{"compound": "Cs2NaPt3RhTe6", "space_group": "R-3m, No. 166", "method": "r2SCAN+rVV10", "cell volume per atom [Å3/atom]": 30.3}
{"compound": "ZnTaMo3O8", "space_group": "P21", "method": "r2SCAN+U", "formation energy per atom [eV/atom]": -2.22}
{"compound": "LiGe", "space_group": "I41/amd", "method": "DFT (r2SCAN)", "cell volume per atom [Å3/atom]": 15.7, "observed": "LiGe (I41/a): volume 17.23 Å³/atom (293 K, diffraction)"}
{"compound": "BeGeRu", "space_group": "I4mm, No. 107", "method": "DFT (r2SCAN)", "shear modulus G [GPa]": 149, "Young's modulus of elasticity [GPa]": 361}